Simulation summary

Crystal	Space group	System	experimental value	Functional	Remark	Mean atomic volume [Å3/atom]
triclinic C7H10N2O2	#2	under 2 GPa pressure	C7H10N2O2 (P-1) at ambient pressure: volume 8.66 Å³/atom (150 K, diffraction)	r2SCAN+D3(BJ)	-	7.4
Au3Sn	Fm-3m	-	-	HSE06	-	19.2
rhombohedral Ti7W6	#166	-	-	GGA-PBEsol	-	16.6
triclinic Bi5O14Sb3	#2	-	-	SevenNet-l3i5+D3(BJ) (machine-learned potential)	-	15.3
hexagonal C4Ga4Si	#186	(0001) in-plane biaxial strain of +1.5%	-	HSE06	-	12.2
monoclinic O8Sr2Ti3	#12	-	-	r²SCAN	-	13.4
beta-O7V2Zn2	#12	(001) in-plane biaxial strain of -3%	unstrained O7V2Zn2 (C2/m): volume 12.71 Å³/atom (diffraction)	GGA-PBEsol	doubtful: it relaxed to a cell whose proportions differ from the given one's by over 8%	11.7
monoclinic Au4V	#12	(100) in-plane biaxial strain of +1%	-	HSE06	-	17.4
hexagonal CeFe2Zn3	#191	-	-	r²SCAN	doubtful	16.3
orthorhombic ordered Zn0.75Mg0.25S	#65	-	-	MACE-MPA-0 (machine-learned potential)	-	16.8
tetragonal CIr2Ni4Sn2	#123	-	-	r²SCAN	-	13.0
TiW2Al6	C222	at 6 GPa	-	EAM (force field)	-	16.3
zinc-blende MnTe	-	(111) in-plane biaxial strain of -1.5%	unstrained MnTe (P63/mmc): volume 25.70 Å³/atom (300 K, diffraction)	GGA-PBEsol	-	29.9
tetragonal Nb8Ru	#139	-	-	GGA-PBEsol	-	16.9
CaIn2	P63/mmc	+1.5% biaxial strain in the (11-20) plane	-	r²SCAN	-	27.7
trigonal Al6CoCu2Ir	#156	-	-	PET-OMat-S (machine-learned potential)	-	14.9